DFT (PBEsol) gives trigonal ordered Ta₀.₅Nb₀.₅SiC₂ [P3m1] (P3m1-ordered, unlike-pair fraction 30%) a volume of 12 A^3/atom.
DFT (PBEsol) predicts that monoclinic Ta₂Nb₄CN₂ [C2] has a volume of 13 A^3/atom.
DFT (PBE) predicts that trigonal ordered MgS₀.₅Se₀.₅ [P3m1] has a volume of 25 A^3/atom.
optB88-vdW predicts that distorted 1T-NbTe₂ has a volume of 28 A^3/atom. In the lab, it shows a volume of 26.20 Å³/atom (diffraction).
DFT-LDA gives rhombohedral AgLiTcCl₆ [R3] a volume of 20 A^3/atom.
PET-MAD-S 1.6 (machine-learned potential) predicts that Ba2HfZrTe6 [P-3m1] has a volume of 35 A^3/atom.
DFT (PBEsol) gives TaSi2C2Sn [P3m1] a volume of 14 A^3/atom.
BLYP predicts that monoclinic TiGeSi [C2/c] (-0.8% isotropic strain within the (001) plane) has a volume of 16 A^3/atom.
SevenNet-0 (machine-learned potential) predicts that orthorhombic TiNbO₄ [Cmmm] (+2% isotropic strain within the (001) plane) has a volume of 12 A^3/atom.
GFN1-xTB (tight binding) predicts that orthorhombic ordered Sn₀.₅Ge₀.₅ [Pmna] has a volume of 28 A^3/atom.
SevenNet-l3i5 (machine-learned potential) predicts that orthorhombic SrRuO₃ [Cmcm] has a volume of 12 A^3/atom. Experiment gives SrRuO3 (Pnma) a volume of 12.08 Å³/atom (diffraction).
PET-OMat-S (machine-learned potential) predicts that monoclinic Bi₂RuFeO₆ [C2/m] (at 3 gigapascals) has a volume of 13 A^3/atom.